Simulation summary

Crystal  Space group  Theory  Remark  Cell volume per atom [Å3/atom]  observed
PdPtGeSi  Pmn21  PBEsol  -  15  -
Sc$_2$TiSiO$_7$  Cm  rigid-ion Morse (force field)  -  12  -
RbAuO$_2$  Cmcm  SevenNet-l3i5+D3(BJ) (machine-learned potential)  doubtful: it relaxed to a cell whose proportions differ from the given one's by over 8%  21  volume = 20.89 Å³/atom (diffraction)
FeCoB  Fmmm  MACE-MPA-0 (machine-learned potential)  -  9  -
ruthenium (Ru)  -  r2SCAN  -  13  volume = 13.57 Å³/atom (diffraction)
TiNbC2  P4/mmm  PET-OMAD-S (machine-learned potential)  -  10  -
Co2ZnSn  P4/mmm  PBEsol  -  13  -
CdZn$_3$Se$_4$  Cm  SevenNet-0 (machine-learned potential)  -  25  -
RhPt  R$\bar{3}$m  PBE  -  15  -
Sc$_2$InAlO$_6$  R3  PBE  -  11  -
Na$_2$MnCl$_4$  Pbam  MACE-MPA-0 (machine-learned potential)  -  23  volume = 22.66 Å³/atom (diffraction)
Sn$_3$Si  I$\bar{4}$2d  PBEsol  -  24  -
2H-copper gallium oxide  P6$_3$/mmc  LDA  -  11  CuGaO2 (R-3m): volume = 11.32 Å³/atom (diffraction)
Sr2ZrTiO6  Fm-3m  LDA  -  13  -
BaPbSn$_2$O$_6$  I$\bar{4}$2m  PBE  -  14  -
In$_4$AlGaAs$_6$  Cm  r2SCAN  -  26  -